Compound  Space group  Case  experimental value  Method  Remark  Result
Pt3Ni2CuAl9  P3m1  Ga substituting for Pt (site 1 of 3), 1 in 9  -  r²SCAN  -  density of electronic states g(E) within roughly 0.4 eV on either side of the Fermi level 0.189 states/eV per atom
tetragonal GeP  -  (110) surface, film thickness 7.5 Å  -  BEEF-vdW  -  E_vac − E_F 4.8 eV
TiW7  P4/mmm, #123  -  -  PBEsol+DMFT  -  maximum PM-phase persistent d-shell moment 0.048 Bohr magnetons; max. instantaneous d moment 1.583 Bohr magnetons
CePd2Si2  I4/mmm, #139  (100) surface, film thickness 6.2 Å  -  r²SCAN  -  total magnetic moment per atom 0.2 μB/atom
TiTaC2  P-3m1, #164  (10-10) surface, film thickness 8.9 Å  -  PBEsol  -  density of electronic states g(E) within roughly 0.2 eV on either side of the Fermi level 0.336 states/eV per atom
FeTa2S6  C2/m, #12  neutral tantalum vacancy, 27-atom simulation cell  -  HSE06  -  density of electronic states g(E) within roughly 0.4 eV on either side of the Fermi level 0.037 states/eV per atom; near-E_F spin polarization 45.28 %; total spin moment per cell 7 Bohr magnetons; maximum atom-resolved spin moment 2.710 Bohr magnetons
HfTa2Te6  C2/m, #12  atomically thin sheet, layer count 1  -  optPBE-vdW  -  E_vac − E_F 4.8 eV
ordered Cd0.5Zn0.5Se0.5Te0.5  Cc, #9  (010) surface, film thickness 4.3 Å  -  optB88-vdW  -  computed minimum vertical band gap 2.378 eV
MgTiNb2O8  C2, #5  neutral niobium vacancy (4-fold site), 24-atom simulation cell  -  PBEsol  -  total spin moment per cell 5 Bohr magnetons; maximum atom-resolved spin moment 1.018 Bohr magnetons
Rh2AsBi  P21/c  (100) surface, 7.6 Å film  -  HSE06  -  E_vac − E_F 4.4 eV
AgAuCuSn  -  thin film exposing the (010) face, thickness ≈ 9 Å, indices referred to the ordered cell, In substituted for the outermost Ag  -  PBEsol  -  computed E_gap 0.0 eV
Pt2PdSi4  R-3m, #166  iridium on the platinum site, 1-in-8 replacement  -  PET-OMat-S (machine-learned potential)  -  ΔE_sub -0.1 eV
wolframite-type GaNbO4  -  (001) surface, film thickness 9.9 Å  -  HISS+SOC  doubtful: it includes the strain energy of another functional's geometry  surface energy 1.4 J m-2
TiTaO4  P2/c, #13  (001) surface, film thickness 5.0 Å  -  optB88-vdW  -  total magnetic moment per atom 0.1 μB/atom
Zr5MnSb3  P6_3/mcm, #193  -  -  PBEsol+DMFT  -  maximum PM-phase persistent d-shell moment 3.074 Bohr magnetons; max. instantaneous d moment 3.353 Bohr magnetons
Ti2Pt2Pd  P4/mbm, #127  (100) surface, film thickness 10.9 Å  -  PBEsol  -  computed E_gap 0.0 eV
La4AsTe3  I4/mmm, #139  chlorine on the tellurium site (site 1 of 2), x_Cl = 16.7%  -  PBEsol  -  density of electronic states g(E) within roughly 0.4 eV on either side of the Fermi level 0.617 states/eV per atom
Ce2Pd2Pb  P4/mbm, #127  -  -  HSE06  -  density of electronic states g(E) within roughly 0.2 eV on either side of the Fermi level 1.052 states/eV per atom
Ac2NOCl  P3m1, #156  neutral native nitrogen interstitial, 30-atom simulation cell  -  PBEsol  -  total spin moment per cell 1 Bohr magnetons; maximum atom-resolved spin moment 0.226 Bohr magnetons
La2Si2O7  P1, #1  nitrogen on the oxygen site (site 11 of 14), 1-in-28 replacement  -  r²SCAN  -  computed largest energy gap near the Fermi level 2.834 eV; computed energy separation between the highest filled and lowest empty states 1.628 eV
CdZn2S3  Imm2  (100) surface, 9.7 Å film  -  HSE06  -  computed minimum vertical band gap 3.102 eV
HfNb2Se6  -  antimony on the niobium site in a sheet, 1-in-6 replacement  -  PBEsol  -  density of electronic states g(E) within roughly 0.4 eV on either side of the Fermi level 0.401 states/eV per atom
Cu2ZnSnS4  I-4  Bi substituting for Cu (site 1 of 2), 1 in 10  -  HSE06  -  computed largest energy gap near the Fermi level 0.950 eV; computed energy separation between the highest filled and lowest empty states 0.000 eV
BaAuSbSe3  P21/m  (010) surface, 6.1 Å film  -  rev-vdW-DF2  -  ionization energy 4.7 eV
rhombohedral LaAlO3  R-3c, #167  tantalum on the lanthanum site, 1-in-8 replacement  undoped LaAlO3 (R-3c): band gap 5.6 eV (single crystal, optical measurement)  PBE0  -  computed largest energy gap near the Fermi level 3.782 eV; computed energy separation between the highest filled and lowest empty states 2.154 eV; total spin moment per cell 2 Bohr magnetons; maximum atom-resolved spin moment 1.398 Bohr magnetons
VSnS2Se2  Pm, #6  atomically thin sheet, layer count 1  -  r2SCAN+D3(BJ)  -  total magnetic moment per atom 0.2 μB/atom
TaNb6Mo2  C2/m, #12  (100) surface, film thickness 9.7 Å  -  r²SCAN  -  surface energy 2.9 J m-2
Na2LiCoH6  P-3m1  (11-20) surface, 5.0 Å film  -  PBEsol  -  ionization energy 4.0 eV
HfNbCS  P-6m2, #187  -  -  r²SCAN  without LO-TO splitting  top zone-centre optical mode 627 cm⁻¹
CrFe2Ni5  I4/mmm, #139  -  -  PBEsol  doubtful  cell length a 4.925 Å; unit cell dimension c 7.087 Å; density ρ 8.832 g/cm3; mean nearest-neighbor separation 2.462 Å; mean separation ⟨d⟩ between iron and its 12 closest neighbors 2.477 Å
K2HgSnSe4  I-42m, #121  neutral potassium vacancy, 32-atom host supercell, chemical potentials taken from the elemental phases  -  r²SCAN  -  energy of formation 3.5 eV
V6MoFe  P4/mmm  neutral Fe-on-V antisite (site 2 of 3), 32-atom cell, from the pure elements  -  PBEsol  -  energy of formation -0.5 eV